lanthanum disilicate (La₂Si₂O₇) (C2/m) by SevenNet-0 (machine-learned potential) → volume per atom 15.0 A^3/atom [measured: La2Si2O7 (P-1): volume 13.17 Å³/atom (diffraction)]
Ba₃V₂O₇ (I4/mmm) by r²SCAN → volume per atom 13.8 A^3/atom
SrAu₂Zn₂ (P4/nmm) by GGA-PBEsol → volume per atom 20.7 A^3/atom
GaAlSb2 (P3m1) by HSE → volume per atom 29.1 A^3/atom
Cd₂Sn₄Se₅Te (P3m1) by PET-OMAD-S (machine-learned potential) → volume per atom 25.7 A^3/atom
C18H10F3NO6S4 (P-1), at 2 GPa by PET-OMat-S+D3(BJ) (machine-learned potential) → volume per atom 10.4 A^3/atom [measured: C18H10F3NO6S4 (P-1) at ambient pressure: volume 11.74 Å³/atom (300 K, diffraction)]
TaRuCu₃Pt (Cc) by r²SCAN → volume per atom 13.4 A^3/atom
MgSc₂GeO₆ (R3) by HSE → volume per atom 10.6 A^3/atom
α-bismuth oxide, +1% [100] uniaxial strain by r²SCAN → volume per atom 16.6 A^3/atom [measured: unstrained Bi2O3 (P21/c): volume 16.47 Å³/atom (diffraction)]
SrPd₂In (Pmma), +2% isotropic strain within the (001) plane by PET-MAD-S 1.6 (machine-learned potential) → volume per atom 23.3 A^3/atom
GaIn₃N₃As (P3m1) by GFN1-xTB (tight binding) → volume per atom 18.0 A^3/atom
C2H6Br2SSe (P21/c) by r2SCAN+D3(BJ) → volume per atom 15.0 A^3/atom [measured: volume 14.88 Å³/atom (100 K, diffraction)]
MnFe₃Ni₁₂ (P4/mmm), +1% [110] uniaxial strain by r²SCAN → volume per atom 11.0 A^3/atom
TaSiGe (P3₁12), -2.4% [0001] uniaxial strain by HSE → volume per atom 14.9 A^3/atom
BaCa₂Sn (Cmcm) by AM05 → volume per atom 38.5 A^3/atom
TaMn2In (P4/mmm) by r²SCAN (remark: doubtful) → volume per atom 16.8 A^3/atom
SiCl2F3I (Cmce), at 1 GPa by HSE06+D3(BJ) → volume per atom 21.0 A^3/atom
SeTe (C2/m), -1% isotropic strain within the (001) plane by optPBE-vdW → volume per atom 31.8 A^3/atom
Rb₂K₂AuBr₂Cl (P2/m), +3.6% isotropic strain within the (001) plane by HSE → volume per atom 40.5 A^3/atom
Hg₂Ga₃AlIn₂ (Immm) by HSE → volume per atom 22.1 A^3/atom
HfZrTiSiO₈ (I4̄) by AM05 → volume per atom 10.2 A^3/atom
tetragonal strontium hafnate (I4/mcm), -1.5% [110] uniaxial strain by DFT-LDA → volume per atom 13.0 A^3/atom
MgZnSe₂ (P6̄m2), +2% [0001] uniaxial strain by GGA-PBEsol → volume per atom 23.4 A^3/atom
Cu₂MnGeS₄ (I4̄2m), +2% isotropic strain within the (001) plane by SCAN → volume per atom 19.1 A^3/atom